DFT results

formula  symmetry  case  measured  functional  remark  top optical phonon [cm⁻¹]
B2Te5  I4/m, tetragonal  -  -  rev-vdW-DF2  without LO-TO splitting  599
ordered Ga0.4Al0.6As  R3m, rhombohedral  -  -  DFT (LDA)  without LO-TO splitting  382
orthorhombic TiBaO3  -  -4.5% biaxial strain parallel to (010), zero out-of-plane strain  unstrained TiBaO3 (Amm2): highest zone-centre phonon 532 cm⁻¹ (Raman scattering)  DFT-PBE  without LO-TO splitting  552
ordered ZnS0.5Se0.5  P3m1, trigonal  -  -  DFT-PBEsol  without LO-TO splitting  331
ScYN2  C2/m, monoclinic  ε_[100] = +0.8%, uniaxial  -  SevenNet-0 (machine-learned potential)  without LO-TO splitting  611
SiGe  R-3m  -  Si0.5Ge0.5 (diamond-type random alloy, Fd-3m): highest zone-centre phonon 490 cm⁻¹ (film, 300 K, Raman scattering)  SevenNet-l3i5 (machine-learned potential)  without LO-TO splitting  454
ordered Cd3Sb1.5As0.5  R-3m, rhombohedral  -  -  MACE-MPA-0 (machine-learned potential)  without LO-TO splitting  143
L12 PtCo3  -  under 20 GPa pressure  -  SevenNet-l3i5 (machine-learned potential)  without LO-TO splitting  271
wurtzite InN  P63mc, hexagonal  shear strain of +3.6% between the [0001] and [1-100] directions  InN (F-43m): highest zone-centre phonon 457 cm⁻¹ (film, Raman scattering)  DFT (LDA)  without LO-TO splitting  581
Zr2LaKO6  Amm2, orthorhombic  -  -  SevenNet-l3i5 (machine-learned potential)  without LO-TO splitting  723
NbZrSr2O6  P4/mmm, tetragonal  -  -  SevenNet-0 (machine-learned potential)  without LO-TO splitting  670
In2NAs  P-4m2, tetragonal  -  -  DFT-PBE  without LO-TO splitting  385
ZnMoTa2  Fm-3m, cubic  -  -  DFT-PBEsol  without LO-TO splitting  207
NaCl-type BaSe  -  -  highest zone-centre phonon 100 cm⁻¹ (infrared reflection TO mode)  PET-OMat-S+D3(BJ) (machine-learned potential)  without LO-TO splitting  107
Ca3NP  Pm-3m  -  -  DFT-r2SCAN  without LO-TO splitting  395
TlI-type TlCl  Cmcm, orthorhombic  -  -  DFT-PBE  without LO-TO splitting  100
ordered NiGe0.4Si0.6  C2/m, monoclinic  -  -  DFT-PBEsol  without LO-TO splitting  385
Li2AgCl3  Immm  -  -  DFT-PBEsol  without LO-TO splitting  280
SnHgSeTe  R3m  -  -  optB88-vdW  without LO-TO splitting  113
BN  -  nanosheet, +1% in-plane biaxial strain  -  GFN1-xTB (tight binding)  without LO-TO splitting  1195
Al2AsSb  P3m1  -  -  PET-MAD-S 1.6 (machine-learned potential)  without LO-TO splitting  351
ordered W0.5Mo0.5Se2  P-6m2, hexagonal  ε_[0001] = -1.5%, uniaxial  -  GFN1-xTB (tight binding)  without LO-TO splitting  305
AlTi  P-6m2, hexagonal  -  -  PET-OMat-S (machine-learned potential)  without LO-TO splitting  349
Ba2InNbO6  P4/mmm  -  -  PET-OMAD-S (machine-learned potential)  without LO-TO splitting  717
B1 TaC  -  -  -  MS2  without LO-TO splitting  570
Ti2SnBaO6  P4/mmm, tetragonal  -  -  DFT-PBE  without LO-TO splitting  671
luzonite-type In0.25Ga0.75N  -  -  -  DFT (LDA)  without LO-TO splitting  668
Al2SeS  P-3m1  -  -  PBE+D3(BJ)  without LO-TO splitting  478
cubic AlLaO3  -  +2% (111) biaxial strain  -  DFT-PBEsol  without LO-TO splitting  640
beta-MoGe2  I4/mmm, tetragonal  +1% (001) biaxial strain  -  DFT-PBE  without LO-TO splitting  257
CuPt-ordered In0.5Ga0.5As  -  +3.6% biaxial strain parallel to (0001), zero out-of-plane strain  -  DFT-PBEsol  without LO-TO splitting  236
Pb2SSe  R-3m  at 0.5 GPa  -  DFT-PBEsol  without LO-TO splitting  191